[r2SCAN+rVV10] ordered SnS1.5Se0.5 (space group #156), +1% biaxial strain in the (0001) plane: conduction-band effective mass = 0.37 m₀
[PBEsol] neptunium triiodide, free-standing 2D crystal: largest atomic spin magnetic moment = 3.801 μ_B
[HSE06] VW3O8 (space group #71): largest atomic spin magnetic moment = 1.803 μ_B
[PBEsol] CoCu3Al3 (space group R3m): density of electronic states g(E) within roughly 0.2 eV on either side of the Fermi level = 0.471 states/eV per atom, spin polarisation of the electronic states near the Fermi level = -18.17 %, largest atomic spin magnetic moment = 0.680 μ_B
[PBEsol] ordered TiIn0.8Ga0.2 (space group #123): density of electronic states g(E) within roughly 0.2 eV on either side of the Fermi level = 0.833 states/eV per atom
[PBEsol] NaNbSe2 (space group P-6m2) (remark: without LO-TO splitting): highest phonon wavenumber at q = 0 (without LO–TO splitting) = 314 cm-1
[SevenNet-l3i5 (machine-learned potential)] Au6Si (space group R-3m): cell volume per atom = 18.0 Å³ per atom
[PET-OMat-S (machine-learned potential)] Cs2Rh2NiS4 (space group #67): highest Gamma-point phonon wavenumber of the calculated cell = 376.0 cm-1, energy relative to the Fmmm ordering = 0.414 meV atom⁻¹
[HSE06] Sr2ScNbO6 (space group P4/mbm): enthalpy of formation = -3.23 eV per atom
[LAK] OsRuFe2P4 (space group #6): net spin moment = 0.15 μB per atom
[PBEsol] TiNb11 (space group #71), at 2 GPa: calculated bandgap energy = 0.00 eV
[r²SCAN] white tin (tin): cell volume per atom = 27.6 Å³ per atom [experiment: volume = 27.05 Å³/atom (diffraction)]
[PBEsol] BaSrZrS4 (space group P21/m): hole effective mass (harmonic mean over directions) = 1.264 m₀
[AM05] Y3CoAg2 (space group #123): calculated bandgap energy = 0.00 eV
[PBEsol] Ta2Nb2MoP5 (space group #187), P-6m2 order with 20% unlike pairs: enthalpy of formation = -1.00 eV per atom
[r2SCAN+rVV10] C12O12Ru4S4 (space group #217) (remark: doubtful): shortest bond length from C to its first coordination sphere = 1.141 Å, maximum distance from C to its first-shell neighbors = 1.141 Å